Calculated properties

Q: What does HSE06+D3 give for Al4Sb2SnTe (#121)?
A: The magnetic moment is 0.00 μB/atom.

Task: estimate the r²SCAN result for Ni2MnGa (I4/mmm).
Answer: density 8.38 g/cm³, energy above competing phases -38 meV/atom, cohesive energy 4.22 eV/atom and states at Fermi level 0.35 per eV per atom
When Ni2MnGa (L21, Fm-3m) is measured, the density is 8.13 g/cm³ (powder, X-ray density from cell 5.825 A, X-ray diffraction).

Task: estimate the r²SCAN result for the (1 1 0) surface plane of strontium magnesium tungstate (#87) (remark: on (110), O next to Mg and Sr, H to Mg, O and Sr).
Answer: barrier to splitting adsorbed H2O in r2SCAN 0.05 eV and transition-state energy for splitting H2O in r2SCAN -1.10 eV

Q: What does GGA-PBEsol give for the (1 0 2) surface plane of Ca5Ni2Sb (#140) (spin polarization neglected)?
A: The work function is 2.98 eV.

Q: What does r²SCAN give for La3NiSi3 (#44)?
A: The density is 5.63 g/cm³, the energy above competing phases is 27 meV/atom, the cohesive energy is 5.12 eV/atom and the states at Fermi level is 0.63 per eV per atom.

Task: estimate the r²SCAN result for Pd2AuH2 (I4/mmm).
Answer: volume 10.8 Å³/atom

Q: What does r²SCAN give for the (110) surface of rock-salt PbSe (Fm-3m)?
A: The surface energy is 0.31 J/m2.

Task: estimate the r2SCAN+rVV10 result for CK16S16Se8Si7 (#8).
Answer: density 2.48 g/cm³, energy above competing phases 58 meV/atom and cohesive energy 3.79 eV/atom

Task: estimate the r²SCAN result for Al4Ta11 (#10).
Answer: shear modulus 93 GPa and Young's modulus 240 GPa

Task: estimate the r2SCAN+rVV10 result for the (10-12) surface plane of N4Sc3Ta (#194).
Answer: surface energy 2.66 J/m2

Q: What does r²SCAN give for CuGaHg2Se4 (#82)?
A: The density is 6.96 g/cm³, the energy above competing phases is 2 meV/atom and the cohesive energy is 2.64 eV/atom.

Q: What does r²SCAN give for Ca3CePt4 (#6)?
A: The shear modulus is 29 GPa and the Young's modulus is 78 GPa.

Q: What does r2SCANh give for Ag8Ge4Hg3OsS8Te8 (#1)?
A: The volume is 26.7 Å³/atom.

Q: What does r2SCAN+rVV10 give for the (1 0 0) surface plane of cadmium dichloride (#122)?
A: The ionization potential is 7.85 eV.

Task: estimate the HSE result for Co2O6Sr3 (#167).
Answer: theoretical band gap 2.68 eV

Task: estimate the r²SCAN result for Ba6Cl2O12Ru3 (#164).
Answer: theoretical least direct gap 0.73 eV

Task: estimate the r²SCAN result for ordered Mg0.2Zn0.8O (#156).
Answer: density 5.13 g/cm³, energy above competing phases 22 meV/atom and cohesive energy 4.04 eV/atom

Q: What does r²SCAN give for B3FeTa (#63)?
A: The theoretical band gap is 0.00 eV.

Q: What does r²SCAN give for the (211) surface of BaMn4O8 (I4/m)?
A: The surface energy is 0.88 J/m2.

Q: What does r²SCAN give for the (1 1 0) surface plane of Se4Ti5 (#87)?
A: The work function is 3.58 eV.

Q: What does a fit to the RPA's screening (on r2SCAN's bands) give for CdInSbTe (#160)?
A: The inverse range of the screening is 1.11 Å⁻¹.

Q: What does r²SCAN give for AuO8Ta3 (#14)?
A: The volume is 12.7 Å³/atom.

Task: estimate the r²SCAN result for As2Ba2MnO2Zn2 (#139).
Answer: energy of the cheapest swap of two unlike atoms 0.53 eV

Task: estimate the HSE result for Cl2O7Sm2Ta2 (#12) (remark: 4f levels left out).
Answer: theoretical least direct gap 4.72 eV and theoretical band gap with spin-orbit coupling 4.60 eV

Task: estimate the r²SCAN result for dimagnesium silicide (#62).
Answer: bulk modulus 60 GPa
As measured, Mg2Si (Fm-3m) has a bulk modulus of 57 GPa.

Task: estimate the r²SCAN result for the (1 0 1) surface plane of ErIrNi (#74) (spin polarization neglected).
Answer: surface energy 2.03 J/m2

Q: What does r²SCAN give for α-AlB4Yb?
A: The elongation of the equilibrium shape is 1.01, the flatness of the equilibrium shape is 1.22, the share of the equilibrium shape on its main form of face is 29 %, the mean surface energy of the equilibrium shape is 2.075 J/m², the formation energy of a 5 nm particle is -0.339 eV per atom and the sphericity of the equilibrium shape is 0.92.

Q: What does r²SCAN give for the (1 1 1) surface plane of τ-boride B6Co20Ti3 (remark: on the TiB3 side of (111), with the saddle 0.70 eV below the gas)?
A: The barrier to splitting gaseous H2O in r2SCAN is 0.00 eV.

Q: What does r²SCAN give for the (113) surface of Hf2ZrAs (Cmcm)?
A: The surface energy is 1.96 J/m2.

Q: What does r2SCAN+rVV10 give for Ge4(CO3)Cl6·H2O (#11)?
A: The volume is 17.6 Å³/atom.

Q: What does r²SCAN give for the (010) surface of V9Te8 (P1)?
A: The surface energy is 0.28 J/m2.

Q: What does r²SCAN give for titanium (#191)?
A: The volume is 17.1 Å³/atom.
In experiments on Ti (P63/mmc), the volume is 17.66 Å³/atom (diffraction).